DFT results

wurtzite LiF
functional: DFT (PBE)
cell volume per atom: 10 A^3/atom
lab value: LiF (Fm-3m): volume = 8.17 Å³/atom (diffraction)